Computed values

Experiment gives Ba3SiO (orthorhombic inverse perovskite, Pnma) a band gap of 0.62 eV (ceramic, 300 K, diffuse reflectance). We ran hybrid DFT (HSE06) on Ba3SiO (Imma) and found that its theoretical energy gap is 0.3 eV.
When YCuSi2 (P2_1/m, monoclinic) is calculated with DFT (r2SCAN), the yttrium 4d density of states at the Fermi energy per eV per yttrium atom is 0.22, the copper 3d density of states at the Fermi energy per eV per copper atom is 0.047 and the silicon 3p density of states at the Fermi energy per eV per silicon atom is 0.11.
When GaAlTeO6 (P42nm) is calculated with r²SCAN shifted to the HSE06 gap, the lowest photon energy with direct absorption coefficient α_dir ≥ 1 μm⁻¹ is 4.54 eV, the theoretical excess of the optical onset over the energy gap is 0.85 eV, the lowest photon energy with direct absorption coefficient α_dir ≥ 10 μm⁻¹ is 5.59 eV, the direct absorption coefficient at 589 nm is 0.00 per μm and the ideal solar cell efficiency for a 0.5 μm thick absorber with direct absorption only is 0.0 %.
We ran DFT (r2SCAN) on MgSnSe2 (R-3m, rhombohedral) and found that its band-gap shift per unit pressure is -63.3 meV/GPa, its theoretical hydrostatic deformation potential of the gap (dE_g/dlnV) is 3.75 eV, its theoretical change in the smallest direct energy gap per unit volumetric strain is 0.77 eV and its B is 59.2 GPa.
When BaAu2In (R-3m) is calculated with DFT (r2SCAN), the number of 5p electrons per barium atom in filled states is 6.0, the occupied Ba 5p band centre relative to EF is -14.02 eV, the number of 5d electrons per gold atom in filled states is 9.7, the occupied Au 5d band centre relative to EF is -4.64 eV, the number of 5s electrons per indium atom in filled states is 1.5 and the occupied In 5s band centre relative to EF is -5.78 eV.
We ran r²SCAN+rVV10 on Cs2PbThS4 (P2/m, monoclinic) and found that its shear elastic modulus is 21.8 GPa, its modulus of elasticity is 55.5 GPa, its Poisson coefficient is 0.27, its crystal density is 5.46 g/cc, its B is 41.0 GPa and its Ranganathan–Ostoja-Starzewski anisotropy index is 0.75.
When CsFeAsF6 (C2, monoclinic) is calculated with r²SCAN+U, the electron DOS mass mde is 1.3 m_e, the electron effective density of states (Nc) at room temperature is 3.5e+19 cm^-3, the energy separation to the next conduction band of the same spin is 0.38 eV, the spin splitting between the conduction band edges is 0.04 eV, the m*_DOS,h is 31 m_e and the effective valence band density of states (300 K) is 4.3e+21 cm^-3.
We ran DFT (r2SCAN) on CaNi4Cu (P-6m2, hexagonal) and found that its saturation magnetisation μ_0M_s is 0.26 T and its P(EF) is -59 %.
We ran r²SCAN+rVV10 on K2LiCaI5 (Cmc2_1, orthorhombic) and found that its theoretical minimum direct band gap with spin-orbit coupling is 3.71 eV.
When LaMoO4 (I4_1/a, tetragonal) is calculated with r²SCAN+U, the NN Mo–O separation is 1.85 angstrom and the NN La–O separation is 2.48 angstrom.
We ran DFT (r2SCAN) on Ba2Pt5Si4 (C2/m, monoclinic) and found that its formation energy is -0.9 eV per atom.
When CdP3 (Pmmn, orthorhombic) is calculated with DFT (r2SCAN), the cadmium 4d density of states at the Fermi energy per eV per cadmium atom is 0.002 and the phosphorus 3p density of states at the Fermi energy per eV per phosphorus atom is 0.085.
We ran DFT (r2SCAN) on Y3Al2Ge4 (P-1) and found that its formation energy is -0.6 eV per atom.
When Pt6GaSn (I-42m) is calculated with DFT (r2SCAN), the formation energy is -0.4 eV per atom.
We ran DFT (r2SCAN) on CaAlGe (P63/mmc) and found that its EFG tensor eigenvalue Vzz for Al is 1.27 ×10²¹ V/m², its ηQ(Al) is 0.00, its Al NQCC (absolute value) is 4.50 MHz, its Al NQR frequency ν_NQR (highest line) is 1.35 MHz, its EFG tensor eigenvalue Vzz for Ge is -1.75 ×10²¹ V/m² and its ηQ(Ge) is 0.00.
When Ni3Cu (P63/mmc) is calculated with DFT (r2SCAN), the Ni–Ni nearest-neighbor distance is 2.45 angstrom and the NN Ni–Cu separation is 2.47 angstrom.
We ran DFT (r2SCAN) on ZrCuIn2 (P4/mmm, tetragonal) and found that its ħω_p is 4.59 eV, its √⟨v_F²⟩ is 6.74 ×10⁵ m/s, its ρλ is 17.0 ×10⁻¹⁶ Ω m², its minimum plasma frequency is 4.46 eV, its Drude plasma energy (maximum over directions) is 4.85 eV and its resistivity × MFP along the best axis is 15.1 ×10⁻¹⁶ Ω m².
When La2RuIn3 (P6_3/mmc, hexagonal) is calculated with DFT (r2SCAN), the CIE L* is 80, the CIELAB a* (+ red, − green) is -2, the yellowness (b*) is 1 and the C* is 2.
When Mg2Zn (P-62m, hexagonal) is calculated with DFT (r2SCAN) (remark: metallic, and in good metals electrons carry most of the heat), the Pugh's ductility index (B/G) is 1.56, the speed of longitudinal sound waves is 5.33 km/s, the transverse elastic wave velocity vt is 3.13 km/s, the mean sound speed is 3.47 km/s, the characteristic Debye temperature Θ is 387 K and the minimum lattice thermal conductivity is 0.90 W/(m·K).
When CdZrWO6 (P4_2nm, tetragonal) is calculated with DFT (r2SCAN), the number of 2p electrons per oxygen atom in filled states is 4.9 and the occupied O 2p band centre relative to the VBM is -2.57 eV.
When Sr4Pd2Al3 (C2/m, monoclinic) is calculated with DFT (r2SCAN), the D(EF) is 0.55 per eV per atom.
When CsAgBeF4 (P21/m) is calculated with r²SCAN+SOC, the magnitude of the valence-band spin splitting is 0.00 meV, the k-linear spin-splitting coefficient of the valence band is 0.00 eV Å, the spin-splitting energy ΔE (CB) is 0.00 meV and the conduction-band spin-splitting constant α is 0.00 eV Å.
We ran DFT (r2SCAN) on Zr2GeTe (R3m, rhombohedral) and found that its ħω_p is 0.96 eV, its √⟨v_F²⟩ is 3.03 ×10⁵ m/s, its ρλ is 173 ×10⁻¹⁶ Ω m², its minimum plasma frequency is 0.74 eV, its Drude plasma energy (maximum over directions) is 1.05 eV and its resistivity × MFP along the best axis is 144 ×10⁻¹⁶ Ω m².
We ran r²SCAN+rVV10 on Sb2Se (P2/m, monoclinic) and found that its real dielectric function ε1(633 nm) is -21 and its ε″(633 nm) is 19.
We ran DFT (r2SCAN) on SrAg2In2 (I4/mmm, tetragonal) and found that its ⟨V_Bader⟩(Sr) is 21.7 Å3, its ⟨V_Bader⟩(Ag) is 26.3 Å3 and its ⟨V_Bader⟩(In) is 27.7 Å3.
When Ti6AuGa (Pm-3, cubic) is calculated with DFT (r2SCAN), the titanium 3d density of states at the Fermi energy per eV per titanium atom is 1.16, the gold 5d density of states at the Fermi energy per eV per gold atom is 0.088, the gallium 4s density of states at the Fermi energy per eV per gallium atom is 0.023 and the gallium 4p density of states at the Fermi energy per eV per gallium atom is 0.19.
When AgIn5Te4Se4 (P-42m) is calculated with r²SCAN+rVV10, the band-gap shift per unit pressure is 27.3 meV/GPa, the theoretical hydrostatic deformation potential of the gap (dE_g/dlnV) is -0.84 eV, the theoretical change in the smallest direct energy gap per unit volumetric strain is -0.26 eV and the B is 30.6 GPa.
When Nb5Ga (Cmmm, orthorhombic) is calculated with DFT (r2SCAN) (remark: metallic, and in good metals electrons carry most of the heat), the Pugh's ductility index (B/G) is 3.16, the speed of longitudinal sound waves is 5.36 km/s, the transverse elastic wave velocity vt is 2.53 km/s, the mean sound speed is 2.85 km/s, the characteristic Debye temperature Θ is 326 K and the minimum lattice thermal conductivity is 0.86 W/(m·K).
We ran DFT (r2SCAN) on Y5AgSe4 (C2/m, monoclinic) (remark: metallic, and in good metals electrons carry most of the heat) and found that its Pugh's ductility index (B/G) is 1.88, its speed of longitudinal sound waves is 4.63 km/s, its transverse elastic wave velocity vt is 2.58 km/s, its mean sound speed is 2.88 km/s, its characteristic Debye temperature Θ is 295 K and its minimum lattice thermal conductivity is 0.65 W/(m·K).
We ran r²SCAN+rVV10 on ZnTc2O8 (P-3m1) and found that its Tc NQCC (absolute value) is 3.14 MHz and its Tc NQR frequency ν_NQR (highest line) is 0.524 MHz.
We ran r²SCAN+U on Li4SrCu3F12 (Im-3, cubic) and found that its volume is 10 Å^3/atom.
When C19H15O2P (P-1) is calculated with r²SCAN+rVV10, the NN H–O separation is 1.01 angstrom, the NN C–H separation is 1.08 angstrom, the NN C–O separation is 1.23 angstrom, the C–C nearest-neighbor distance is 1.39 angstrom and the NN C–P separation is 1.83 angstrom.